NbZrO4 in P-4m2, +1.5% biaxial strain in the (100) plane, other dimensions held / PBE / electronic density of states near the Fermi level (within about 0.2 eV): 0.653 states/eV per atom / energy difference ΔE with respect to the unstrained lattice: 4.850 meV/atom / mean in-plane normal stress in the tension-positive convention: 4.886 GPa
RhIrO₄ in Cmmm, +1.6% uniaxial strain along [001], other dimensions held / r2SCAN / electronic density of states near the Fermi level (within about 0.2 eV): 0.509 states/eV per atom
ZrPtS₄ in P2/m / GW (G0W0 from PBEsol) / computed min. direct gap: 1.313 eV
RbBiO3 in Pm-3m, -1.6% uniaxial strain along [110] / PBEsol / D_calc: 7.395 g/cm³ / avg. NN distance rNN: 2.294 angstrom / smallest first-neighbour distance of bismuth: 2.122 angstrom / longest Bi–neighbour distance in the first coordination sphere: 2.135 angstrom / mean transverse strain ε_trans: 0.401 %
VPt₂Si₃ in Pmc2₁, -1.2% biaxial strain in the (001) plane / PBEsol / electronic density of states near the Fermi level (within about 0.4 eV): 0.339 states/eV per atom / energy difference ΔE with respect to the unstrained lattice: 4.790 meV/atom / mean in-plane normal stress in the tension-positive convention: -4.571 GPa
CSi7 in Pm / r2SCAN / D_calc: 2.499 g/cm³ / avg. NN distance rNN: 2.137 angstrom / lattice parameter a: 6.038 angstrom / unit-cell edge length b: 3.623 angstrom / c-axis lattice parameter: 6.338 angstrom / cell angle beta (conventional cell): 90.40 °
Lu₂InGaO₆ in P3̄m1 / HSE06 / computed band gap Eg: 2.8 eV
LaTaO4 in Cmc21 / PBE0@PBE / computed min. direct gap: 6.053 eV
Y₄GaSb in R3̄m / LDA / electronic density of states near the Fermi level (within about 0.2 eV): 0.912 states/eV per atom
Ta3MoS7Se in P3m1 / rev-vdW-DF2 (remark: doubtful) / electronic density of states near the Fermi level (within about 0.4 eV): 0.481 states/eV per atom
TiWC in P3m1 / PBEsol (remark: without LO-TO splitting) / maximum zone-center phonon frequency (no LO-TO splitting): 689 cm⁻¹
K₃Sb₂Cl₉ in P321, +3% biaxial strain in the (0001) plane / mBJ / hole conductivity effective mass (directional harmonic mean): 0.874 m0
NbP in I41md, -2.4% biaxial strain in the (100) plane, other dimensions held / revTPSS / computed band gap Eg: 0.0 eV; vs observed: unstrained NbP (I41md): band gap = 0 eV (a metal, no gap)
δ-GaSe in P63mc / r2SCAN+rVV10 / energy per atom referenced to the P6̄m2 structure: 0.00 meV/atom
Mg₂GeSnO₆ in Cc, +1% biaxial strain in the (100) plane / PBE / computed band gap Eg: 2.0 eV
CsRbClI in P4mm, -3.6% biaxial strain in the (001) plane / LDA (remark: doubtful) / hole conductivity effective mass (directional harmonic mean): 1.109 m0
MgNiFe4O8 in F-43m / PET-OMat-S (machine-learned potential) / shear modulus (VRH average): 72.27 GPa / aggregate Young's modulus Y (VRH): 142.7 GPa / elastic constant C11: 109.8 GPa / elastic constant C12: 14.64 GPa / elastic constant C44: 95.61 GPa / Hill-averaged Poisson ratio: -0.013
BAl₅As₆ in Pmm2 / HSE06@PBE / computed min. direct gap: 1.599 eV
LiCrAsCl in P3m1 / PBE / average volume per atom: 18 A^3/atom
Ge / PBE / electronic density of states near the Fermi level (within about 0.2 eV): 0.015 states/eV per atom
MnCo in Pm3̄m, +3% biaxial strain in the (111) plane / SCAN / magnetic moment: 2.1 μ_B/atom
ordered Mg₀.₇₅Zn₀.₂₅O in P4/mmm, at 10 GPa / PBEsol / softest optical mode frequency at q = 0 (negative if unstable): 152.0 cm⁻¹
cubic perovskite BaMoO₃ / PET-MAD-S 1.6 (machine-learned potential) (remark: without LO-TO splitting) / maximum zone-center phonon frequency (no LO-TO splitting): 515 cm⁻¹
BiInGa₂O₆ in R3 / SevenNet-l3i5 (machine-learned potential) / average volume per atom: 12 A^3/atom